[PW91] Na2CO3 (sodium carbonate) in C2/m, #12 (remark: doubtful): directionally averaged hole effective mass (harmonic mean) = 3.048 m_e
[WC] RhSb3 in Im-3, on the lattice of CoSb3: computed band gap = 0.00 eV
[MACE-MPA-0 (machine-learned potential)] antiperovskite Ca3PbO in Pm-3m, #221, +2% uniaxial strain along [110], other dimensions held: E_strain = 3.146 meV/atom, uniaxial stress σ (positive in tension) = 2.080 GPa
[PET-OMat-S (machine-learned potential)] YAgO3 in P63cm, #185, at 16 GPa: average volume per atom = 12.7 Å3/atom
[DFT-PBEsol] Hf2Pd in I4/mmm: average volume per atom = 18.7 Å3/atom; vs observed: volume = 19.48 Å³/atom (diffraction)
[PET-OMAD-S (machine-learned potential)] NbSiC2 in P63mc, #186: isotropic shear modulus μ (Hill approximation) = 75.95 GPa, Hill-averaged Young's modulus = 201.3 GPa, elastic stiffness coefficient c11 = 324.0 GPa, elastic stiffness coefficient c12 = 99.32 GPa, elastic stiffness coefficient c13 = 138.3 GPa, elastic stiffness coefficient c33 = 331.5 GPa
[DFT-r2SCAN] Zn2V2SiO7 in P-421m: net spin moment = 0.00 μB per atom
[PBE+D3] AlGaNAs in Pc, #7 (remark: doubtful: it includes the strain energy of another functional's geometry): ΔH_f = -0.35 eV per atom
[MACE-MPA-0 (machine-learned potential)] cubic germanium telluride in Fm-3m, #225: ΔH_f = -0.10 eV per atom; vs observed: GeTe (R3m): formation enthalpy = -32.64 kJ/mol (298 K)
[DFT-PBE] TiNbSi4 in Amm2, #38, +3% uniaxial strain along [001]: density of electronic states g(E) within roughly 0.2 eV on either side of the Fermi level = 0.447 states/eV per atom
[PBE+D3(BJ)] Mo2S3Se in P-6m2: mass density = 5.692 g cm⁻³, average nearest-neighbor distance ⟨d_NN⟩ = 2.432 Å, lattice constant a = 3.179 Å, c lattice constant = 24.48 Å, average of the 6 shortest interatomic distances from the Mo site = 2.432 Å
[MACE-MPA-0 (machine-learned potential)] Ni2GeTi in Pmmn, #59: isotropic shear modulus μ (Hill approximation) = 36.32 GPa, Hill-averaged Young's modulus = 101.4 GPa